r2SCAN+rVV10 gives ScCrC2 (P63/mmc) a formation energy of -0.41 eV/atom.
r2SCAN+rVV10 gives the cesium indium telluride CsInTe₂ (I4̄m2) a magnetic moment of 0.00 μB/atom.
HSE06+D3 gives the gold aluminum sulfide AuAlS₃ (Pmma) a volume of 21.1 Å³/atom.
DFT-r2SCAN predicts that Na2ZnCl4 (I-42m) has a volume of 25.2 Å³/atom.
optB86b-vdW gives SnO (tin monoxide) (Pmc2₁) a density of 5.88 g/cm³. Experimentally, SnO (tetragonal, P4/nmm) has a density of 6.446 g/cm³.
DFT-r2SCAN gives LiSc3C4 (Immm) a highest vibration at Γ, without the longitudinal shift of 1237 cm⁻¹, a lowest optical vibration of 213 cm⁻¹ and a root-mean-square frequency of the vibrations of 495 cm⁻¹.
DFT-r2SCAN predicts that V2Mn3Si2 (Immm) (no spin) has a volume of 12.2 Å³/atom.
DFT-r2SCAN gives Ruddlesden–Popper Li₂SrTa₂O₇ (I4/mmm) an electronic permittivity of 4.24, a lowest optical vibration of 72 cm⁻¹ and a highest vibration at Γ, with the longitudinal shift of 838 cm⁻¹.
DFT-r2SCAN predicts that the scandium iridium carbide ScIr₃C (Pm3̄m) has a volume of 13.9 Å³/atom.
r2SCAN+rVV10 predicts that KGe₂SbTe₄ (C2/m) has a volume of 31.8 Å³/atom.
vdW-DF3-opt2 gives 3R-Nb₂CS₂ a volume of 15.6 Å³/atom. In the lab, it shows a volume of 15.76 Å³/atom (diffraction).
PET-OMAD predicts that Nb₂C (diniobium carbide) (P3̄m1) has a rise of pressure for each kelvin at fixed volume and 300 K by a learned potential of 2.73 MPa/K.
vdW-DF3-opt2 predicts that PdZr2S4 (Pm) has a density of 4.82 g/cm³ and an energy above competing phases of 8 meV/atom.
DFT-HSE06 gives intermetallic Ba₂Sn (Fm3̄m) (remark: without LO-TO splitting) a highest zone-center phonon of 89 cm-1.
r2SCAN+rVV10 predicts that KTaB₂O₆ (Pmn2₁) has a density of 4.25 g/cm³, an energy above competing phases of 31 meV/atom and a cohesive energy of 6.69 eV/atom.
r2SCAN+D4 gives GaGeTe (gallium germanium telluride) (R3̄m) a density-of-states mass of the electrons of 0.32 mₑ, an electrons' least distance to the next band, among the states near their edge of 0.59 eV, an electron mass in the lightest direction of 0.16 mₑ, an electron mass in the heaviest direction of 0.26 mₑ, an electrons' distance to the next band at their edge of 0.63 eV and a density-of-states mass of the holes of 0.38 mₑ.